diarsenic triselenide (C2/m), 2D sheet, 3-layer slab by rev-vdW-DF2 -> ionization energy 5.25 eV
titanium tantalum silicide (TiTaSi4) (P21/m), (010) face, 7.2 Å thick layer by PBE -> work function 4.33 eV
Pd2InSb (Pmma), (100) surface, 5.3 Å film by PBE -> density of states within about 0.2 eV of the Fermi level 0.446 states/eV per atom
Pt3Se5S (R3), 2D sheet, 2-layer slab by LDA (remark: doubtful) -> ionization energy 5.28 eV
hafnium zirconium nitride (HfZr7N8) (C2/m), C at the N position (site 3 of 3), 6.25% C-doped by PBE -> density of states within about 0.4 eV of the Fermi level 0.313 states/eV per atom
Sn2PtS3Se3 (Cm) by LDA -> hole mass (harmonic mean over directions) 0.352 m_e
tungsten molybdenum rhenium sulfide (W2MoReS8) (Pmm2) by r2SCAN+rVV10 -> volume 18.1 Å³/atom
molybdenum tungsten nitride (MoWN2) (P-6m2), Sn at the Mo position (site 1 of 2), 11.1% Sn-doped by r2SCAN -> mean distance from the doped site to its 6 nearest neighbours 2.823 Å, change in volume per atom 7.538 %
Co2NiAg (P3m1) by EAM (force field) -> elastic constant C44 42.89 GPa
FeCo3 intermetallic (C2/c), (001) face, 4.0 Å thick layer by PBEsol -> work function 5.06 eV
indium aluminum arsenide (InAl3As4) (Cm), (010) face, 10.2 Å thick layer by HSE06@PBE -> electron affinity 4.17 eV
lithium titanium sulfide (LiTi3S6) (P-3m1), Pb at the Ti position (site 2 of 2), substitution level 1/9 by PBE (remark: doubtful: it includes the strain energy of another functional's geometry) -> substitution energy 4.84 eV
Pt2Al3 (P-3m1), neutral O interstitial, 30-atom cell by PBEsol -> density of states within about 0.4 eV of the Fermi level 0.208 states/eV per atom
scandium orthoaluminate (R3c) by LDA (remark: doubtful: it includes the strain energy of another functional's geometry) -> energy of formation -3.62 eV/atom
indium(II) telluride (P63/mmc), 2D sheet, 3-layer slab by PBE+D3 -> electron affinity 4.22 eV
Pt2GeSi(010) (Pmc21), 18.3 Å thick layer by LDA (remark: doubtful: it includes the strain energy of another functional's geometry) -> surface energy 2.18 J/m2
CrCl3, sheet by PBEsol -> electron affinity 4.75 eV
InAlNSb (R3m) by PET-OMAD-S (machine-learned potential) -> volume 21.3 Å³/atom
Li4SSe(11-20) (R-3m), 10.4 Å thick layer by HSE06 -> calculated smallest direct gap 4.056 eV
barium lanthanum arsenide (Ba3LaAs2) (C2/m) by PBE -> density of states within about 0.4 eV of the Fermi level 0.770 states/eV per atom
monoclinic GaAlO3 by PBEsol -> energy of formation -2.55 eV/atom
muriate of potash (Pm-3m), Ba at the K position, substitution level 1/16 by RPBE (remark: doubtful: it includes the strain energy of another functional's geometry) -> substitution energy 1.42 eV
skippenite (Bi2Se2Te) (R-3m), 2D sheet, 2-layer slab by HSE06@PBE -> calculated band gap 1.16 eV; vs measured: bulk Bi2Se2Te (alloy, R-3m): band gap = 0.25 eV (ARPES at 10-80 K)
magnesium zinc tin oxide (MgZnSn4O10) (Amm2), N at the O position (next to 3 Sn and 1 Zn), 10% N-doped by r2SCAN (remark: doubtful) -> largest spin moment on one atom 0.569 μB
KO3Br(11-20) (R3m), 9.1 Å thick layer by PBEsol -> calculated band gap 4.16 eV
SnSiO4(100) (Pmn21), 6.0 Å thick layer by PBE (remark: doubtful: the cells may differ in a second way, such as a distortion that only some of them made, so their differences needn't come from the stated change) -> electron affinity 6.21 eV
xenotime yttrium(III) phosphate (I41/amd), F at the O position, substitution level 1/24 by PBEsol -> calculated gap between filled and empty levels 1.057 eV
hafnium zirconium titanium oxide (HfZr2TiO8) (I-42m), neutral vacant Zr site, periodic cell with 24 atoms by PBEsol (remark: doubtful: the cell isn't fully relaxed) -> net spin moment of the cell 0.336 μB, largest spin moment on one atom 0.072 μB
MgCu2 intermetallic (Fd-3m), neutral vacant Mg site, periodic cell with 24 atoms by PBE+D3(BJ) -> density of states within about 0.4 eV of the Fermi level 0.360 states/eV per atom
Al4Se3S (P3m1), As at the S position, 25% As-doped by LDA (remark: doubtful) -> net spin moment of the cell 0.997 μB
VTaNbC3 (Imm2) by PET-MAD-S 1.6 (machine-learned potential) (remark: without LO-TO splitting) -> top optical phonon 630 cm-1
Cd4Zn2SeSTe4 (C2) by PET-OMAD-S (machine-learned potential) -> transverse speed of sound in a polycrystal 1.691 km/s, elastic Debye temperature 183.4 K